Calculated properties

formula  symmetry  system  method  remark  net magnetic moment μ [Bohr magnetons per atom]  measured
orthorhombic BaLaVO4  Cmcm  -  DFT (PBEsol)  -  0.3  -
monoclinic Ca2RhF8 (001) surface  C2/m  4.2 Å thick film  HSE12s  -  0.1  -
tetragonal Cs2VF4 (100) surface  I4/mmm  6.3 Å thick film  HSE03  not the ground state  0.4  -
CdCo3O4  Pm-3m  -  WC  not the ground state  1.1  -
tetragonal Ni3Fe  P4/mmm  -  optB86b-vdW  -  1.1  Ni3Fe (Cu3Au type, Pm-3m): saturation moment per atom = 1.2 μB (ordered, approximate)
orthorhombic Ni4PdAg3  Fmmm  -  r2SCAN meta-GGA  -  0.3  -
orthorhombic Ca4CuAg3Co2O4S4  C222  -  HSE06 hybrid DFT  doubtful  0.3  -
trigonal RbCrSe2  P-3m1  -  DFT-LDA  -  0.8  -
tetragonal Fe2PtNi  I4/mmm  -  DFT (PBEsol)  -  1.6  -
IrCoPtAl  P4mm  -  r2SCAN meta-GGA  -  0.7  -
rhombohedral Fe2CoNi2 (0001) surface  R-3m  10.1 Å thick film  LDA (VWN)  -  1.6  -
double perovskite Ca2CrSbO6  -  -  r2SCAN meta-GGA  -  0.3  saturation moment per atom = 0.236 μB (powder, 5 K, magnetometry)
TiIn  -  film, in (001) orientation,, thickness ≈ 10 Å, indexed as {10-10} in the underlying hexagonal cell, Ga substituted for the outermost In  r2SCAN meta-GGA  -  0.7  -
TlMnSbI6  P312  -  r2SCAN meta-GGA  -  0.6  -
Fe3Ni4  Immm  (110) surface, 10.1 Å film  DFT-LDA  -  1.5  -
cubic HfCoNiGa (110) surface  F-43m  8.5 Å thick film  r2SCAN+rVV10  -  0.3  -
tetragonal Mn2Co4Ga2C (101) surface  I4/mmm  4.2 Å thick film  PBEsol+SOC  -  1.1  -
tetragonal Tl2MnBrCl5  I4mm  -  vdW-DF-cx  -  0.3  -
tetragonal BaFe2Se4 (100) surface  I4/m  11.5 Å thick film  DFT-LDA  -  0.6  -
Cs4RhO4  C2/m  (010) surface, 6.6 Å film  AM05  -  0.3  -
cubic PuZn2  Fd-3m  -  HSE06 hybrid DFT  -  1.9  -
hexagonal Hf2MnO3  P-62c  -  DFT-LDA  -  0.5  -
monoclinic MnPd5  C2/m  -  HSE06 hybrid DFT  not the ground state  1.0  -
B1 uranium arsenide (001) surface  -  11.4 Å thick film  DFT (PBEsol)  -  1.2  -
tetragonal lead iron tantalate (100) surface  I4/m  8.4 Å thick film  rMS-RPBEl  not the ground state  0.5  -
Mn2Pt5Zn  -  film, in (100) orientation,, approximately 8 Å thick, {110} in cubic notation, with iron replacing the outermost manganese  HSE06 hybrid DFT  -  1.2  -
trigonal BaTaRhO6  P312  -  DFT (PBEsol)  -  0.2  -
NbRu3  -  film, in (0001) orientation,, approx. thickness 9 Å, Co instead of the outermost Ru  HSE06 hybrid DFT  -  0.7  -
tetragonal KFeAs (100) surface  P4/nmm  3.8 Å thick film  DFT (PBEsol)  -  0.6  -
Fe6Co5Ni  -  film, in (10-10) orientation,, approximately 10 Å thick, {211} in cubic notation, with molybdenum replacing the outermost iron  DFT (PBEsol)  doubtful: the cells may differ in a second way, such as a distortion that only some of them made, so their differences needn't come from the stated change  1.5  -
tetragonal Mn5Fe2Ni3 (101) surface  P4/mmm  11.2 Å thick film  r2SCAN meta-GGA  -  2.7  -
tetragonal CoPtPdNi  I-4m2  -  r2SCAN meta-GGA  doubtful: the cell isn't fully relaxed  0.9  -